Q: What does DFT-r2SCAN give for Rh3TiTe6 [P-31c] (no spin)?
A: The volume is 23.5 Å^3/atom.

Task: estimate the DFT-HSE06 result for Si3(NH3)H3NBr6 [P1].
Answer: calculated lowest direct bandgap 5.50 eV

Q: What does DFT-PBE give for ScCrReB6 [Pmma]?
A: The net magnetization is 0.18 μB per atom.

Q: What does DFT-HSE06 give for LaInTe2 [Amm2]?
A: The volume is 31.2 Å^3/atom.

Q: What does DFT-r2SCAN give for Ca2FeTcO6 [P21/c]?
A: The volume is 11.3 Å^3/atom.

Task: estimate the DFT-r2SCAN result for RbAu3P6 [P2/m].
Answer: net magnetization 0.00 μB per atom

Task: estimate the DFT-HSE06 result for NaAlSeCl2 [Ima2].
Answer: calculated lowest direct bandgap 4.50 eV

Q: What does GW (G0W0@r2SCAN) give for RaBaHf2O6 [Fm-3m] (start: r²SCAN)?
A: The calculated band gap E_g is 5.69 eV.

Q: What does r2SCANh give for La3Ti2N5I2 [Cmmm]?
A: The net magnetization is 0.00 μB per atom.

Q: What does DFT-r2SCAN give for Ni2ZrGa [R-3m]?
A: The net magnetization is 0.00 μB per atom.

Q: What does DFT-HSE06 give for K3TcO2(CN)4 [P-1]?
A: The calculated lowest direct bandgap is 3.90 eV.

Task: estimate the an optimally tuned hybrid (PBE-based, with a spin-orbit correction) result for RbSb2O5F [I41md].
Answer: calculated smallest vertical gap minus fundamental gap at the optimally tuned hybrid level 0.00 eV

Q: What does DFT-HSE06 give for Rb2LiCoF6 [Fm-3m]?
A: The calculated band gap E_g is 4.14 eV.

Q: What does r2SCAN+U give for LiV2O4 [P2/m]?
A: The volume is 10.4 Å^3/atom.
As measured, LiV2O4 (Fd-3m) has a volume of 10.00 Å³/atom (295 K, diffraction).

Q: What does DFT-r2SCAN give for GdPd2Al3 [P6/mmm]?
A: The density is 7.08 g cm⁻³, the ΔE vs. competing phases is -37 meV atom⁻¹, the E_coh per atom is 4.71 eV/atom and the total density of states (TDOS) at E_F is 0.39 per eV per atom.

Q: What does DFT-PBE give for BeMnSiO4 [Pc]?
A: The calculated lowest direct bandgap is 2.72 eV.

Task: estimate the DFT-HSE06 result for indium(III) telluride (In2Te3) [P21].
Answer: calculated lowest direct bandgap 1.89 eV
As measured, In2Te3 (F-43m) has a smallest direct gap of 1.14 eV (298 K).

Q: What does r2SCAN+rVV10 give for Na6PdI8 [C2/m]?
A: The net magnetization is 0.00 μB per atom.

Task: estimate the DFT-r2SCAN result for SrV2F6 [P-31m].
Answer: net magnetization 0.00 μB per atom

Q: What does r2SCAN+U give for K3U4O12 [P4mm]?
A: The largest local moment is 0.93 μ_B, the saturation magnetization is 0.00 T and the energy of the lowest non-ferromagnetic order relative to the ferromagnetic state is -14 meV per magnetic atom.

Q: What does DFT-r2SCAN give for ScTaPt2Sn2 [I-42d]?
A: The net magnetization is 0.00 μB per atom.

Q: What does r2SCAN+U give for NaCrVF6 [R3]?
A: The density is 3.43 g cm⁻³ and the ΔE vs. competing phases is 29 meV atom⁻¹.

Task: estimate the r2SCAN+rVV10 result for β-cobalt(II) hydroxide.
Answer: density 3.96 g cm⁻³, ΔE vs. competing phases 50 meV atom⁻¹ and E_coh per atom 4.16 eV/atom
As measured, it has a density of 3.81 g/cm³ (β, C6 type).

Q: What does DFT-r2SCAN give for Cs2GdGaO4 [I-4] (remark: the magnetic order is undecided)?
A: The net magnetization is 0.88 μB per atom.

Q: What does r2SCAN+U give for potassium hexachlorotungstate(IV) (K2WCl6) [C2/m]?
A: The largest local moment is 1.26 μ_B, the saturation magnetization is 0.00 T and the energy of the lowest non-ferromagnetic order relative to the ferromagnetic state is -2 meV per magnetic atom.

Task: estimate the r2SCAN+U result for CoVCl6 [R3].
Answer: volume 24.2 Å^3/atom

Q: What does r2SCAN+U+rVV10 give for MnSbF8 [Cc]?
A: The calculated lowest direct bandgap is 2.33 eV.

Q: What does PBEsol+DMFT at 600 K, paramagnetic give for t-lithium iron(III) oxide [Pna21]?
A: The largest DMFT instantaneous on-site magnetic moment (z component) is 4.70 μ_B, the largest dynamically screened local magnetic moment along a single axis in the paramagnetic phase (DMFT) is 4.7 μ_B and the paramagnetic DFT+DMFT gap is 4.5 eV.

Task: estimate the DFT-r2SCAN result for YCuAl3 [I4mm].
Answer: density 4.29 g cm⁻³, ΔE vs. competing phases -9 meV atom⁻¹, E_coh per atom 4.25 eV/atom and total density of states (TDOS) at E_F 0.25 per eV per atom

Task: estimate the DFT-PBE result for La2EuRh2Te2 [R-3m].
Answer: ΔE_f -1.22 eV/atom

Q: What does DFT-PBE give for ScBeGe [P63/mmc]?
A: The ΔE_f is -0.59 eV/atom.

Q: What does r2SCAN+U give for BeMnCl4 [I-42m]?
A: The calculated lowest direct bandgap is 4.95 eV.